Simulation summary

Within DFT (r2SCAN), Ba(OH)Br (#62) is found to have a volume of 22.0 Å³/atom.
D022 VAl3 was studied in DFT (r2SCAN), where its volume equals 14.4 Å³/atom.
Within r²SCAN+rVV10, ordered InAs0.25P0.75 (#38) is found to have a volume of 26.1 Å³/atom.
Within DFT (r2SCAN), MnNi6As (#123) is found to have a volume of 11.2 Å³/atom.
Within DFT (r2SCAN), Be2(BO3)F (#167) is found to have a volume of 10.1 Å³/atom. Experiment gives it a volume of 10.16 Å³/atom (153 K, diffraction).
KSbTeO6 (P-31c) was studied in DFT (r2SCAN), where its volume equals 15.8 Å³/atom.
BeAl2S4 (#121) was studied in DFT (r2SCAN), where its volume equals 19.2 Å³/atom.
Within DFT (r2SCAN), MgGa2HfN4 (I-42m) is found to have a volume of 12.6 Å³/atom.
Cu3ScO6 (#65) was studied in hybrid DFT (HSE06), where its volume equals 10.1 Å³/atom.
Within DFT (r2SCAN), AlGeTe (#166) is found to have a volume of 29.1 Å³/atom.
BaMn2O3 (Immm) was studied in DFT (r2SCAN), where its volume equals 14.1 Å³/atom. In experiments on it, the volume is 14.23 Å³/atom (diffraction).
Within DFT (r2SCAN), ThAlSi2 (#164) is found to have a volume of 20.9 Å³/atom.
Within r²SCAN+U, ZnMnTi2O6 (#148) is found to have a volume of 10.6 Å³/atom.
Na2TlBi (Pmmn) was studied in r²SCAN+rVV10, where its volume equals 27.5 Å³/atom.
Within r²SCAN+rVV10, PbSiTe3 (#162) is found to have a volume of 32.3 Å³/atom.
Within DFT (r2SCAN), CaCuO2 (P4/mmm) is found to have a volume of 11.6 Å³/atom.